Calculated properties

Task: estimate the DFT-r2SCAN result for olivine-type Mg2SiS4 in Pnma.
Answer: modulus of rigidity (G) 33 GPa and tensile modulus 85 GPa

Task: estimate the r2SCAN+rVV10 result for nickel hydrazinium sulfate in P-1.
Answer: modulus of rigidity (G) 21 GPa and tensile modulus 55 GPa

Q: What does DFT-r2SCAN give for Mn2Pd3 in Cmcm?
A: The modulus of rigidity (G) is 65 GPa and the tensile modulus is 169 GPa.

Q: What does DFT-r2SCAN give for VFe in Pm-3m?
A: The modulus of rigidity (G) is 95 GPa and the tensile modulus is 219 GPa.
When it is measured, the shear modulus is 65.6 GPa (ultrasonic pulse-echo).

Q: What does DFT-r2SCAN give for CaIn2SnN4 in I-42m?
A: The modulus of rigidity (G) is 43 GPa and the tensile modulus is 115 GPa.

Task: estimate the DFT-r2SCAN result for BeB2C2 in Pmmn.
Answer: modulus of rigidity (G) 163 GPa and tensile modulus 386 GPa

Task: estimate the DFT-r2SCAN result for Mg2Sc3CrS8 in R-3m.
Answer: modulus of rigidity (G) 30 GPa and tensile modulus 79 GPa

Q: What does r2SCAN+rVV10 give for cubic Ca3PCl3?
A: The modulus of rigidity (G) is 31 GPa and the tensile modulus is 76 GPa.